DFT results

Crystal; Space group; Case; Method; Remark; Result; measured
IrSnTe; P2_1/c; -4.5% (001) biaxial strain, out-of-plane dimension fixed; HISS+SOC; -; calculated band gap 0.80 eV; -
TiTaWRu3; P3m1; -; DFT-PBEsol; -; lowest optical phonon at the zone centre (negative if imaginary) 82.87 cm⁻¹; -
AsGa4PSb2; Pmm2; -1.5% uniaxial strain parallel to [010]; DFT-HSE06; -; lowest optical phonon at the zone centre (negative if imaginary) 58.76 cm⁻¹; -
Bi2S2Se; Immm; -; DFT-HSE06; -; calculated smallest direct gap 1.452 eV; -
Al3InP2As2; Pmm2; -; DFT-PBEsol; -; volume 22.8 Å³/atom; -
OSbTa; P2_1/c; -; DFT-r2SCAN; -; mean distance from the Sb site to its 4 nearest neighbours 2.898 Å; -
Br6Li2Ru; R-3; -; rVV10; -; net moment 0.22 μB/atom; -
La2Pd2O5; P42/m; +4.5% shear strain between [001] and [110]; DFT-r2SCAN; -; "energy relative to the unstrained cell 4.331 meV/atom; shear stress 2.179 GPa"; -
LiAlS2; P63/mmc; -; WC; -; hole mass (harmonic mean over directions) 0.788 m_e; -
KPtO6I; P312; +0.75% biaxial strain in the (11-20) plane; MACE-MPA-0+D3(BJ) (machine-learned potential); -; volume 15.8 Å³/atom; -
CaMnO8S2; C2/m; -; CHGNet 0.3.0 (machine-learned potential); without LO-TO splitting; top optical phonon 1111 cm-1; -
SrNiAu2; R3m; -; PET-OMat-S (machine-learned potential); -; lowest optical phonon at the zone centre (negative if imaginary) 56.75 cm⁻¹; -
Nb6TiZr2; Fmmm; at 6 GPa; DFT-r2SCAN; -; "longest distance from Ti to its first shell of neighbours 3.272 Å; change in volume -4.180 %"; -
C40 Ge2Ta; -; -; HSE12s; -; volume 15.9 Å³/atom; volume 15.79 Å³/atom (diffraction)
EuHO; R-3m; -4.5% (0001) biaxial strain; r2SCANh; -; volume 12.7 Å³/atom; -
γ-N4Si3; -; +2.4% uniaxial strain parallel to [001]; DFT-PBEsol; -; "energy relative to the unstrained cell 6.255 meV/atom; uniaxial stress, positive in tension 10.11 GPa"; -